First-principles data

| formula | symmetry | system | theory | average volume per atom [Å^3/atom] | observed |
|---|---|---|---|---|---|
| Ta3HfC4 | Pm-3m, No. 221 | pressure: 2.5 GPa | RPBE | 11.6 | - |
| BiK4SbO5 | Amm2, No. 38 | - | GGA-PBE | 22.7 | - |
| ordered In0.75Ga0.25N | P3m1, No. 156 | -2% biaxial strain parallel to (0001) | GFN1-xTB (tight binding) | 15.7 | - |
| NbLi3S4 | P-43m, No. 215 | +1.5% biaxial strain parallel to (001) | PET-OMat-S (machine-learned potential) | 29.0 | - |
| ZnAgF3 | Cmcm, No. 63 | pressure: 16 GPa | SevenNet-0 (machine-learned potential) | 11.1 | ZnAgF3 (Pm-3m) at ambient pressure: volume = 11.77 Å³/atom (diffraction) |
| rubidium triiodoplumbate | Pm-3m, No. 221 | pressure: 2 GPa | DFT-LDA | 42.3 | - |
| ordered In0.75Al0.25Sb | Pm, No. 6 | uniaxial [100] strain of +2% | GGA-PBE | 35.2 | - |
| IrPdRu2Si2 | P-6m2, No. 187 | - | MACE-MPA-0 (machine-learned potential) | 13.6 | - |
| B1 sodium iodide | - | - | PBE+D3(BJ) | 32.2 | volume = 33.90 Å³/atom (diffraction) |
| InNa3 | I4/mmm, No. 139 | - | GGA-PBE | 30.2 | - |
| Co3RhSi4 | R3, No. 146 | +0.8% biaxial strain parallel to (0001) | GFN1-xTB (tight binding) | 12.3 | - |
| Al2ZnO4 | R3m | - | MACE-MPA-0 (machine-learned potential) | 10.1 | Al2ZnO4 (Fd-3m): volume = 9.44 Å³/atom (diffraction) |
| B4N3As | P-6m2 | - | PBE+D3(BJ) | 11.4 | - |
| TiNbSe3Te | P3m1, No. 156 | +0.75% biaxial strain parallel to (0001) | rev-vdW-DF2 | 22.8 | - |
| ordered PtGe0.5Si0.5 | Pmc2_1, No. 26 | uniaxial [001] strain of +2.4% | PET-MAD-S 1.6 (machine-learned potential) | 15.9 | - |
| TiSn3S8 | R-3m | +0.75% biaxial strain in the (0001) plane | SevenNet-l3i5 (machine-learned potential) | 23.8 | - |